With MGGAC, we obtain for K₃NiO₂ [P4₂/mnm] (-3% biaxial strain in the (110) plane) a total magnetic moment per atom of 0.17 μB/atom.

Calculations on Mn₂Pd₄InSn [R3̄m] (spins alternating (0001) planes) with GGA-PBEsol yield a total magnetic moment per atom of 0.00 μB/atom.

With GGA-PBEsol, we obtain for HoY2O4I [P4/mmm] a total magnetic moment per atom of 0.50 μB/atom.

Calculations on BaVAs₂O₈ [C2/m] (+1% biaxial strain in the (001) plane) with HSE06 hybrid DFT yield a total magnetic moment per atom of 0.08 μB/atom.

With MS-B86bl, we obtain for Fe [Fm3̄m] (spins parallel) a total magnetic moment per atom of 0.77 μB/atom. In experiments on Fe (Im-3m), the saturation moment per atom is 2.22 μB (from saturation magnetisation).

With HSE06 hybrid DFT, we obtain for Mo₃VTe₈ [Pmm2] a total magnetic moment per atom of 0.08 μB/atom.

Calculations on ScVCr₂O₆ [R3] with DFT-LDA (remark: not the ground state) yield a total magnetic moment per atom of 0.79 μB/atom.

With r2SCAN+rVV10, we obtain for CdCrF6 [R-3] a total magnetic moment per atom of 0.25 μB/atom.

With HSE06 hybrid DFT, we obtain for BaFePtO₆ [P3̄1c] (spins alternating (0001) planes) (remark: doubtful) a total magnetic moment per atom of 0.00 μB/atom.

Calculations on MnTe [P6₃/mmc] (-2% biaxial strain in the (0001) plane) with r2SCAN meta-GGA yield a total magnetic moment per atom of 0.00 μB/atom.

Calculations on MnRh2In [P4/mmm] (+2% biaxial strain in the (001) plane, other dimensions held) with optB86b-vdW yield a total magnetic moment per atom of 1.09 μB/atom.

Calculations on Cu₂VGaO₄ [P6̄m2] with BEEF-vdW yield a total magnetic moment per atom of 0.25 μB/atom.

With r2SCAN meta-GGA, we obtain for Ni₂CoGaO₆ [R3] (+1% biaxial strain in the (0001) plane) a total magnetic moment per atom of 0.20 μB/atom.

Calculations on Ba₂LaIrO₆ [C2/m] (-1% biaxial strain in the (001) plane) with GGA-PBEsol yield a total magnetic moment per atom of 0.20 μB/atom.

With r2SCAN meta-GGA, we obtain for Al₄Ru₂CoCu [Amm2] a total magnetic moment per atom of 0.04 μB/atom.

With mTASK, we obtain for NiTiO3 [R32] (R32 order with 88% unlike pairs) (remark: not the ground state) a total magnetic moment per atom of 0.40 μB/atom. In the lab, NiTiO3 (R-3) shows a saturation moment per atom of 0.446 μB (in a saturating field, 1.5 K, pulsed-field magnetisation).